First-principles data

LDA run on F4LiNi [Cmmm, No. 65] finished: maximum local spin moment = 0.768 Bohr magnetons
PBE run on C5Ti2V6 [R-3m, No. 166] finished: formation energy = -0.55 eV per atom
PBEsol run on ZrSi [P63/mmc], +0.8% biaxial strain in the (0001) plane (remark: doubtful: the k-mesh, or the interpolation on it, may be too coarse) finished: near-Fermi-level density of states (DOS, window half-width ≈ 0.2 eV) = 0.362 states/eV per atom, average Fermi velocity = 4.027 10⁵ m/s
PBE run on Ba4SbNbS8 [C2/m] finished: a = 16.59 Å, cell parameter along the b axis = 4.963 Å, cell parameter along the c axis = 10.04 Å, theoretical density = 4.302 g/cm^3, nearest-neighbor distance averaged over all atoms = 2.678 Å, angle between the a and c axes of the conventional cell = 107.8 °
PBE run on Er12Mn2Sn3 [I4/mmm] finished: a = 9.592 Å, cell parameter along the c axis = 9.836 Å
PBEsol run on Al5As5In2Sb2 [Cm, No. 8], with the lattice vectors of Ga2Al5As5Sb2 finished: near-Fermi-level density of states (DOS, window half-width ≈ 0.4 eV) = 0.077 states/eV per atom
optB86b-vdW run on Al2LaO6Y [I-42m, No. 121] finished: CBM effective mass = 0.68 m_0
SevenNet-l3i5 (machine-learned potential) run on Cr6RuPdN2 [P4/mmm] finished: min. optical phonon freq. at Γ (imag. as negative) = -71.66 1/cm
LDA run on ceria (CeO2) [Fm-3m, No. 225] finished: Hill-averaged shear modulus GH = 87.27 GPa, Hill-averaged Young's modulus = 229.4 GPa, elastic tensor component C11 = 374.9 GPa, elastic tensor component C12 = 121.4 GPa, elastic tensor component C44 = 67.71 GPa [observed: shear modulus = 82.7 GPa (cubic fluorite, ceramic, ultrasonic shear sound speed and XRD density), Young's modulus = 215 GPa (polycrystal, nanoindentation), C11 = 403 GPa (Brillouin scattering), C12 = 105 GPa (fluorite, single crystal, 298 K), C44 = 60 GPa (Brillouin scattering)]
HSE06@PBE run on Pb2Bi2Se5 [P-3m1], -2% biaxial strain in the (0001) plane finished: calculated energy gap = 0.83 eV
PET-OMAD-S (machine-learned potential) run on InN6Sc5 [C2/m, No. 12], (001) in-plane biaxial strain of +1.6% finished: strain energy = 6.944 meV per atom, mean in-plane normal stress in the tension-positive convention = 5.914 GPa
r²SCAN+D3(BJ) run on MoSe2Te2W [P-6m2, No. 187], (0001) in-plane biaxial strain of -2.25% finished: min. optical phonon freq. at Γ (imag. as negative) = 25.22 1/cm
LDA run on N3Sc2Y [Cmcm, No. 63], uniaxial strain ε = -0.75% along [010] finished: harmonic average of the effective mass of holes over crystal directions = 0.341 m_0
PBE run on cubic perovskite RbZnF3 [Pm-3m] (remark: without LO-TO splitting) finished: highest phonon wavenumber at q = 0 (without LO–TO splitting) = 331 1/cm
PET-OMAD-S (machine-learned potential) run on CdCsSe3Y [Cmcm, No. 63], (010) in-plane biaxial strain of +2% finished: strain energy = 5.081 meV per atom, mean in-plane normal stress in the tension-positive convention = 1.295 GPa
PBEsol run on GaAlSb2 [P3m1], +0.75% uniaxial strain along [11-20] (remark: doubtful: the gap is so narrow that the bands may be inverted) finished: harmonic average of the effective mass of holes over crystal directions = 0.075 m_0
PW91 run on SnBiSbS4, sheet finished: calculated minimum vertical band gap = 0.966 eV
optB88-vdW run on O6Pb2SnTi [P4/mmm, No. 123] finished: CBM effective mass = 0.76 m_0
PBE run on S3Se5Sn3Zr [Pm, No. 6] (remark: doubtful: it includes the strain energy of another functional's geometry) finished: formation energy = -0.59 eV per atom
LDA run on Cu3O4 [Fd-3m, No. 227] finished: net spin moment = 0.13 μ_B/atom
LDA run on Br2Mn [C2/m, No. 12] finished: mean atomic volume = 24.5 Å3/atom
LDA+U run on CoCl2 [C2/m], on the lattice of MnCl2 finished: net spin moment = 0.00 μ_B/atom
PBEsol run on CsNaNiF6 [F-43m] (remark: doubtful) finished: harmonic average of the effective mass of holes over crystal directions = 3.863 m_0
LDA run on MnO6RuY2 [Fm-3m, No. 225] finished: theoretical density = 6.673 g/cm^3, nearest-neighbor distance averaged over all atoms = 2.008 Å, a = 7.535 Å, mean Y-site bond distance (CN = 12) = 2.665 Å
PBE run on MoSi6TaV [P2, No. 3], (001) in-plane biaxial strain of +1.2% finished: longest Si bond length in the first coordination shell = 3.301 Å, lattice strain Δd/d0 of the (001) planes = -0.548 %
optB88-vdW run on CoMoSi [F-43m, No. 216] finished: average Fermi velocity = 1.679 10⁵ m/s
PBE run on Ga2InO6Y [Cm, No. 8] (remark: doubtful) finished: harmonic average of the effective mass of holes over crystal directions = 1.491 m_0
rev-vdW-DF2 run on ClK [Fm-3m, No. 225], P = 3 GPa finished: CBM effective mass = 0.42 m_0 [observed: ClK (Fm-3m) at ambient pressure: electron mass = 0.922 m_e (polaron mass, low temperature, cyclotron resonance)]
PBEsol run on Ba2O6SnTi [P4/mmm, No. 123] finished: calculated minimum vertical band gap = 2.631 eV
PBE+U run on K3NiO3 [C2/m, No. 12] finished: net spin moment = 0.00 μ_B/atom
PBEsol run on Au5In3O4 [Cm, No. 8] finished: near-Fermi-level density of states (DOS, window half-width ≈ 0.4 eV) = 0.175 states/eV per atom
vdW-DF-cx run on GeMgO2 [P4/nmm, No. 129] finished: CBM effective mass = 0.45 m_0